Simulation summary

Compound & Symmetry & System & Method & Remark & Result & observed \\
\hline
Al$_4$N$_3$Sb & Pm & - & DFT (PBEsol) & - & formation energy from the elements -0.73 eV atom⁻¹ & - \\
HgPSeS2 & C2/m & - & HSE06+D3 & - & average distance from the Hg site to its 6 nearest neighbors 2.830 Å & - \\
LaYSn$_2$ & P4/mmm & - & rMS-RPBEl & - & atomic volume 28.6 Å^3/atom & - \\
Mn$_5$S$_4$Se & Cm & - & DFT (r2SCAN) & not the ground state; without LO-TO splitting & maximum zone-center phonon frequency (no LO-TO splitting) 301 1/cm & - \\
Mg$_2$Cd$_2$SeTe$_3$ & Fmm2 & - & DFT (r2SCAN) & without LO-TO splitting & maximum zone-center phonon frequency (no LO-TO splitting) 272 1/cm & - \\
Ca$_2$NiAuN & P4/mmm & - & DFT (PBEsol) & - & atomic volume 17.5 Å^3/atom & - \\
CaAuCuSi$_2$ & I$\bar{4}$m2 & - & DFT-LDA & - & atomic volume 16.7 Å^3/atom & - \\
BAl6N6As & R3m & - & DFT (PBEsol) & - & electronic DOS in a window of about ±0.4 eV centered on the Fermi energy 0.063 states/eV per atom & - \\
Nb3MoRu2 & Cmmm & +0.75% biaxial strain in the (001) plane & DFT (r2SCAN) & without LO-TO splitting & maximum zone-center phonon frequency (no LO-TO splitting) 244 1/cm & - \\
V$_4$Mo$_3$W & Fmmm & - & hybrid DFT (HSE06) & - & electronic DOS in a window of about ±0.2 eV centered on the Fermi energy 0.752 states/eV per atom & - \\
NbAg$_2$ & P6/mmm & - & hybrid DFT (HSE06) & - & electronic DOS in a window of about ±0.4 eV centered on the Fermi energy 0.360 states/eV per atom; maximum zone-centre vibrational frequency of the computational cell 221.6 1/cm & - \\
SrAgAsO$_4$ & Cmcm & - & optB88-vdW & - & hole conductivity effective mass (directional harmonic mean) 1.508 m_0 & - \\
VB$_3$ & R$\bar{3}$m & - & DFT (PBEsol) & without LO-TO splitting & maximum zone-center phonon frequency (no LO-TO splitting) 943 1/cm & - \\
NbPtGa & F-43m & - & SCAN & - & formation energy from the elements -0.94 eV atom⁻¹ & - \\
LaYAuPd & F$\bar{4}$3m & - & hybrid DFT (HSE06) & - & electronic DOS in a window of about ±0.2 eV centered on the Fermi energy 0.617 states/eV per atom; mean magnitude of the group velocity on the Fermi surface 5.645 10⁵ m/s & - \\
YBiO$_2$I$_2$ & P4mm & +3% biaxial strain in (001), no Poisson relaxation & r2SCAN+D3(BJ) & - & average nearest-neighbor distance 2.674 Å; shortest O–X distance (X in the first shell) 2.279 Å; maximum distance from O to its first-shell neighbors 2.357 Å & - \\
Sn$_7$Ge$_9$ & P3m1 & - & PET-OMAD-S (machine-learned potential) & - & isotropic shear modulus μ (Hill approximation) 23.53 GPa; Young's modulus (Voigt–Reuss–Hill average) 60.95 GPa; elastic constant C$_{11}$ 81.26 GPa; elastic constant C$_{12}$ 35.25 GPa; elastic constant C$_{13}$ 28.91 GPa; elastic constant C$_{33}$ 97.82 GPa & - \\
Ti$_5$Ni$_3$ & P4/mmm & - & DFT (r2SCAN) & - & formation energy from the elements -0.30 eV atom⁻¹ & - \\
rhombohedral bismuth & R$\bar{3}$m & (11$\bar{2}$0) biaxial strain, ε = -0.8% & hybrid DFT (HSE06) & - & electronic DOS in a window of about ±0.2 eV centered on the Fermi energy 0.046 states/eV per atom; strain energy per atom 0.968 meV atom⁻¹; mean biaxial stress (tension positive) -0.513 GPa & - \\
Sn$_2$TiS$_3$Se$_3$ & P3m1 & - & optB88-vdW & without LO-TO splitting & maximum zone-center phonon frequency (no LO-TO splitting) 321 1/cm & - \\
Na$_2$TiTeO$_6$ & R$\bar{3}$ & - & hybrid DFT (HSE06) & without LO-TO splitting & maximum zone-center phonon frequency (no LO-TO splitting) 891 1/cm & - \\
Na$_2$TlInI$_4$ & P2/m & - & r2SCAN+rVV10 & - & hole conductivity effective mass (directional harmonic mean) 0.682 m_0 & - \\
Ge$_3$C & R3m & - & DFT (r2SCAN) & doubtful & intraband plasma frequency ω$_p$ (E ∥ c) 0.950 eV & - \\
BaSr & Cmmm & - & r2SCAN+D3(BJ) & - & electronic DOS in a window of about ±0.2 eV centered on the Fermi energy 1.121 states/eV per atom; mean magnitude of the group velocity on the Fermi surface 3.299 10⁵ m/s; directionally averaged bare plasma frequency 2.589 eV; direction-averaged ρλ 29.75 10⁻¹⁶ Ω m² & - \\
Y$_2$ScInN$_4$ & Pmm2 & uniaxially strained by -3.6% along [001], zero transverse strain & hybrid DFT (HSE06) & - & calculated minimum direct band gap 1.734 eV & - \\
Fe2O5 & C2/m & - & DFT (r2SCAN) & not the ground state & electronic DOS in a window of about ±0.2 eV centered on the Fermi energy 0.248 states/eV per atom; spin polarisation of the electronic states near the Fermi level -66.96 %; maximum local spin moment 2.127 Bohr magnetons & - \\
post-perovskite MgGeO3 & Cmcm & +1% biaxial strain in the (010) plane & DFT (r2SCAN) & - & maximum distance from Ge to its first-shell neighbors 1.915 Å; ε$_{zz}$ (z normal to the (010) plane) -0.417 % & - \\
BaLa$_2$SnO$_6$ & R3 & uniaxially strained by -1.5% along [0001] & RS-DDH & - & calculated band gap E$_g$ 5.48 eV & - \\
Ga2Se2S & Cm & - & Hartree-Fock & - & polycrystalline shear wave velocity 2.162 km/s; Debye temperature (elastic) 229.6 K & - \\
MgHfRhGa & F-43m & - & SevenNet-l3i5 (machine-learned potential) & - & formation energy from the elements -0.54 eV atom⁻¹ & - \\
B2 NiMn & Pm$\bar{3}$m & - & DFT (PBEsol) & - & atomic volume 11.8 Å^3/atom & volume = 13.23 Å³/atom (diffraction) \\
Rh$_2$Sn$_3$Pb & Fmm2 & at a pressure of 6 GPa & PET-MAD-S 1.6 (machine-learned potential) & - & softest optical mode frequency at q = 0 (negative if unstable) 85.43 1/cm & - \\